r2SCAN predicts that CsPd5As3 in Cmcm has a formation energy from the elements of -0.46 eV/atom.
When InF3 (R-3c) is measured, the formation enthalpy is -1189 kJ/mol. r2SCAN gives InF3 in R-3c a formation energy from the elements of -2.80 eV/atom.
r2SCAN predicts that Bi15ScZr16O56 in R-3m has a formation energy from the elements of -2.62 eV/atom.
Measurements on MgNb2O6 (Pbcn) find a formation enthalpy of -2576 kJ/mol (powder, DSC heat of reaction of MgO with Nb2O5). r2SCAN+rVV10 predicts that MgNb2O6 in P4_2/mnm (spin polarisation off) has a formation energy from the elements of -3.00 eV/atom.
r2SCAN gives Ba18Sr35PbO54 in P1 a formation energy from the elements of -2.85 eV/atom.
r2SCAN+U predicts that Ca8BiMo15O32 in C2/m has a formation energy from the elements of -2.31 eV/atom.
r2SCAN+U gives Mn2GaTaO6 in R3 a formation energy from the elements of -2.48 eV/atom.
r2SCAN predicts that ZrNb3N4 in P-6m2 has a formation energy from the elements of -1.36 eV/atom.
r2SCAN+U predicts that K2Li3FeO4 in P21/c has a formation energy from the elements of -1.87 eV/atom.
HSE06 gives AlGeTe in R-3m a formation energy from the elements of -0.37 eV/atom.
r2SCAN+rVV10 gives Bi7CoSb24S48 in P1 a formation energy from the elements of -0.31 eV/atom.
r2SCAN gives Y2ZrO5 in Pnma a formation energy from the elements of -3.77 eV/atom.
r2SCAN+U predicts that Ba2CoTeO6 in C2/m has a formation energy from the elements of -2.22 eV/atom.
r2SCAN+rVV10 predicts that Li2SnTeO6 in Pnn2 has a formation energy from the elements of -1.81 eV/atom.
r2SCAN predicts that PdW23N48 in C222 has a formation energy from the elements of -0.17 eV/atom.
r2SCAN gives TlTaS3 in Pnma a formation energy from the elements of -0.96 eV/atom.
r2SCAN+rVV10 predicts that K11In6Bi9 in P-1 has a formation energy from the elements of -0.47 eV/atom.
r2SCAN gives BaZn2(AsO4)2 in P2_1/c a formation energy from the elements of -1.89 eV/atom.
r2SCAN gives Sr3Co2O6 in R-3c a formation energy from the elements of -2.29 eV/atom.
HSE06 gives PtSnO4 in I4_1md a formation energy from the elements of -1.08 eV/atom.
r2SCANh gives ZnIn17Al18P36 in Pm a formation energy from the elements of -0.56 eV/atom.
r2SCAN+rVV10 gives Hf2ON2 in P1 a formation energy from the elements of -2.53 eV/atom.
r2SCAN+rVV10 gives Zn4MnTe4S in I-4 a formation energy from the elements of -0.59 eV/atom.
r2SCAN predicts that GdNbO4 in I4_1/a has a formation energy from the elements of -3.41 eV/atom.